Compound  Symmetry  System  Theory  Work function [eV]  expt.
trigonal Pd2Pt  P-3m1  (01-11)-oriented surface  r2SCAN+rVV10  5.5  -
Sc3SiSe2  Immm  (001) surface  r2SCAN  3.4  -
tetragonal Ni17BeGe6  P4/nmm  (101)-oriented surface, no spin  r2SCAN  4.4  -
cubic ScHfPd6  Fm-3m  (110)-oriented surface  r2SCAN  4.2  -
Mo2B  I4/m  (310) surface  r2SCAN  4.4  -
cubic NbV2O7  Pa-3  (100)-oriented surface  r2SCAN  5.8  -
Fe4CoGa2  R-3m  (10-17) surface  r2SCAN  4.7  -
cubic Ba2MgTaO6  Fm-3m  (210)-oriented surface  r2SCAN  5.2  -
B1 InP  -  (110)-oriented surface  r2SCAN  4.6  InP (F-43m): work function = 4.65 eV ((110) face)
hexagonal Os2B  P63/mmc  (0001)-oriented surface  r2SCAN  4.6  -
orthorhombic LaPtSi2  Cmcm  (110)-oriented surface  r2SCAN  2.9  -
CaCu2Ga8  I4/mmm  (103) surface  r2SCAN  4.0  -
rhombohedral Nb3BN  R-3  (10-14)-oriented surface  r2SCAN  3.0  -
tetragonal Nb2Ni  I4/mcm  (321)-oriented surface, no spin  r2SCAN  4.1  -
SmNi2B2C  I4/mmm  (101) surface, no spin  r2SCAN  2.5  -
kotulskite (PdTe)  P63/mmc  (10-11) surface  r2SCAN  4.8  -
tetragonal ThSnS  P4/nmm  (001)-oriented surface  r2SCAN+rVV10  3.3  -
tetragonal ScSi  I41/amd  (112)-oriented surface  r2SCAN  4.0  -
A15 Mo3Ge  Pm-3n  (211) surface  PBEsol  4.3  -
trigonal Sc4Hf2Tc3Al3  P-3m1  (11-20)-oriented surface  r2SCAN  4.0  -
monoclinic Zr2CoNiGeSb  P21/m  (10-1)-oriented surface  r2SCAN  4.4  -
tetragonal ordered Hf0.5Ti0.5Pt2Zn  P4/mmm  (111)-oriented surface  r2SCAN  4.3  -
rhombohedral TaNbN3  R-3  (01-12)-oriented surface  r2SCAN  3.8  -
tetragonal TiMoC2  I41/amd  (001)-oriented surface  r2SCAN  4.0  -